formula & space group & system & functional & result & measured \\
\hline
MoYN$_3$ & Ama2 & - & hybrid DFT (HSE06) & calculated minimum direct band gap 2.341 eV & - \\
ordered Mg$_{0.5}$Cd$_{0.5}$O & R3m & - & SOGGA & calculated minimum direct band gap 0.652 eV & - \\
γ-InSe & - & - & TASK & calculated minimum direct band gap 1.605 eV & smallest direct gap = 1.35 eV (rhombohedral) \\
Ag$_2$AcBSe$_3$S & P1 & - & r2SCAN+rVV10+SOC & calculated minimum direct band gap 0.572 eV & - \\
Ga$_2$Ca$_2$SrAs$_4$ & C2/m & - & hybrid DFT (HSE06) & calculated minimum direct band gap 0.822 eV & - \\
V$_2$MgS$_6$ & C2/m & biaxially strained by -1.5% in the (001) plane & TASK & calculated minimum direct band gap 1.254 eV & - \\
V$_2$CaO$_6$ & C2/m & - & MVS & calculated minimum direct band gap 3.280 eV & - \\
Si$_6$GeC$_5$ & P31m & - & hybrid DFT (HSE06) & calculated minimum direct band gap 2.266 eV & - \\
TiBaLi$_2$O$_4$ & I$\bar{4}$2m & - & DFT (r2SCAN) & calculated minimum direct band gap 5.258 eV & - \\
ordered Zn$_{0.5}$Hg$_{0.5}$Se$_{0.25}$Te$_{0.75}$ & P3m1 & - & HISS & calculated minimum direct band gap 0.666 eV & - \\
delafossite ScCuO2 & R-3m & +1% biaxial strain in the (11-20) plane & r2SCAN0 & calculated minimum direct band gap 4.709 eV; strain-induced change in total energy 2.797 meV per atom; mean biaxial stress (tension positive) 3.515 GPa & unstrained ScCuO2 (3-layer polytype, R-3m): optical gap = 3.88 eV (powder, UV-vis absorption spectra) \\
Nb$_2$HfO$_7$ & Pa$\bar{3}$ & 4 GPa & hybrid DFT (HSE06) & calculated minimum direct band gap 5.582 eV & - \\
InAlO2 & Pna21 & - & hybrid DFT (HSE06) & calculated minimum direct band gap 2.657 eV & - \\
Sr$_2$SbCl & R$\bar{3}$m & in the Sr$_2$AsCl lattice & HSE12 & calculated minimum direct band gap 1.646 eV & - \\
Ca$_5$SrSe$_6$ & C2/m & - & DFT (LDA) & calculated minimum direct band gap 2.594 eV & - \\
ZnLiSbO$_4$ & I$\bar{4}$ & - & M06 & calculated minimum direct band gap 4.668 eV & - \\
Au$_2$RbPS$_4$ & I222 & - & DFT (r2SCAN) & calculated minimum direct band gap 2.084 eV & - \\
ordered Mg$_2$In$_{0.5}$Ga$_{0.5}$AsN$_4$ & Pm & - & hybrid DFT (HSE06) & calculated minimum direct band gap 3.301 eV & - \\
AgInTe2 & I-42m & +1% biaxial strain in the (110) plane & evGW0@r2SCAN & calculated minimum direct band gap 1.917 eV & unstrained AgInTe2 (I-42d): smallest direct gap = 1.12 eV (300 K, absorption) \\
CsScSe2 & P-3m1 & - & GW (G0W0@HSE06) & calculated minimum direct band gap 3.177 eV & - \\
CdAg$_2$GeS$_4$ & I$\bar{4}$ & - & HSE12 & calculated minimum direct band gap 2.289 eV & CdAg2GeS4 (orthorhombic, Pna2_1, Pna21): band gap = 2.32 eV \\
Hg2Te2Se3S & Cm & - & HSE06+D3(BJ) & calculated minimum direct band gap 1.082 eV & - \\
Cd$_5$MgSe$_4$Te$_2$ & P31m & - & B3PW91 & calculated minimum direct band gap 1.921 eV & - \\
ordered Zn$_{0.5}$Cd$_{0.5}$HOF & Pm & - & DFT (PBEsol) & calculated minimum direct band gap 2.179 eV & - \\